Calculated properties

Formula  Space group  System  experimental value  Theory  Remark  Result
Cu₅Sn  F-43m  -  -  DFT-PBEsol  -  volume 13 Å³ per atom
V₂AlC  R-3m  -  V2AlC (211 MAX phase, P63/mmc): Poisson's ratio 0.2  DFT-PBEsol  -  Drude plasma energy (along c) 3.793 eV; resistivity times mean free path, ρλ (mean over directions) 11.04 10⁻¹⁶ Ω m²; resistivity times mean free path, ρλ (in the basal plane) 11.10 10⁻¹⁶ Ω m²; resistivity times mean free path, ρλ (along c) 10.92 10⁻¹⁶ Ω m²; energy relative to the P63/mmc structure 91.81 meV/atom; Poisson's ratio (Hill average) 0.310
SrAl2Te4  I422  -2.25% biaxial strain in the (001) plane, other dimensions held  -  r2SCAN-L  -  energy relative to the unstrained cell 7.005 meV/atom; mean in-plane stress, positive in tension -1.439 GPa
Sr₃N₂  P-3m1  -  -  mBEEF  -  volume 26 Å³ per atom
LaHg₃Al  I4mm  under biaxial strain of -0.5% in the (001) plane  -  DFT-HSE06  -  volume 24 Å³ per atom
Li2MnSnSe4  I-4  -  -  BLYP  -  mean electron effective mass 1.33 electron masses
Hf₂In₂N  R-3m  external pressure of 4 GPa  -  DFT-r2SCAN  -  change in volume -3.087 %
In4PSb3  R3m  -  -  PET-OMAD-S (machine-learned potential)  -  bulk modulus 45 GPa
Pb2Cd2SSe3  R3m  -  -  SevenNet-l3i5 (machine-learned potential)  -  formation energy -0.5 eV per atom
Ba2H2O2ClBr  P3m1  -  -  SCAN0  -  volume 23 Å³ per atom
Ca₆ZrSe₈  Fm-3m  -  -  DFT-PBEsol  -  static dielectric constant 14
GaAlNAs  P3m1  -  -  DFT-HSE06  -  volume 16 Å³ per atom
TiNiCu2  P4/nmm  -  -  DFT-HSE06  -  volume 13 Å³ per atom
TiPtS₂Se₂  P-3m1  same cell size and shape as HfPtS₂Se₂  -  LDA (VWN)  -  density of states within about 0.2 eV of the Fermi level 0.332 states/eV per atom
Sr₄AuGa  P4/mmm  -  -  MACE-MPA-0 (machine-learned potential)  without LO-TO splitting  highest zone-center phonon frequency 114 cm⁻¹
MgZn₃Te₄  P-43m  -  -  r2SCAN+D4  -  volume 29 Å³ per atom
SiN₂  Pa-3  under biaxial strain of +2.4% in the (001) plane  -  MACE-MPA-0 (machine-learned potential)  -  energy relative to the unstrained cell 14.24 meV/atom; mean in-plane stress, positive in tension 11.83 GPa
CoSn  P21/m  -  CoSn (P6/mmm): formation enthalpy -7 kcal/mol, or -0.152 eV/atom (298 K)  DFT-HSE06  -  formation energy 0.4 eV per atom
In₅ScN₆  P31m  -  -  DFT-PBEsol  doubtful  mean electronic relative permittivity 7.935; mean lattice thermal conductivity at 300 K 48.76 W/(m K); lattice thermal conductivity across the c axis at 300 K 45.23 W/(m K); lattice thermal conductivity along the c axis at 300 K 55.79 W/(m K); mean lattice thermal conductivity at 300 K with a single isotope of each element 49.02 W/(m K); long-wavelength refractive index (mean over directions) 2.817
InGa₂Bi₃  I-4m2  same cell size and shape as InGa₂Sb₃  -  DFT-HSE06  -  calculated band gap 0.0 eV
Ca₂Zn₂OSe₂F₂  I4/mmm  -  -  WC  -  calculated smallest direct gap 2.517 eV
Ga₃In₂Bi₅  I-4m2  -  -  DFT-HSE06  -  volume 35 Å³ per atom
MgO₂  Pa-3  -3% [001] uniaxial strain  MgO2 (Pa-3): optical gap 4.41 eV (nanostructure, UV-Vis absorption)  DD-r2SCANH  -  calculated smallest direct gap 9.082 eV
Ti₃SnO₈  C222  -  -  r2SCAN+D3(BJ)-ATM  -  energy of mixing from TiO2 and SnO2 in the I41/amd structure 21.93 meV/atom
Ta3In  P4/mmm  +2.4% uniaxial strain along [001], other dimensions held  -  DFT-r2SCAN  -  mean distance to the nearest neighbour 2.882 Å; shortest distance from In to its first shell of neighbours 3.010 Å; longest distance from In to its first shell of neighbours 3.432 Å
InSiTe₃  P-31m  under biaxial strain of +0.8% in the (0001) plane  -  rVV10  without LO-TO splitting  highest zone-center phonon frequency 454 cm⁻¹
ZnY₃C  Pm-3m  -  -  MACE-MPA-0 (machine-learned potential)  -  lowest optical phonon at the zone centre (negative if imaginary) 64.43 cm⁻¹
Cu₂Sn  Fm-3m  -  -  WC  -  volume 18 Å³ per atom
Al₂NP  Pmn2₁  under biaxial strain of +1.5% in the (001) plane  -  GW (G₀W₀@r2SCAN)  -  calculated band gap 1.5 eV
MgNbZnNi  F-43m  -  -  DFT-r2SCAN  -  formation energy -0.1 eV per atom
LiNbTeO₆  R3  -  -  DFT-PBEsol  -  elastic Debye temperature 621.1 K
COTe  R3m  -  -  HSE06+D3  -  density 2.852 g/cm³; mean distance to the nearest neighbour 1.413 Å; mean distance from the Te site to its first shell of neighbours 1.926 Å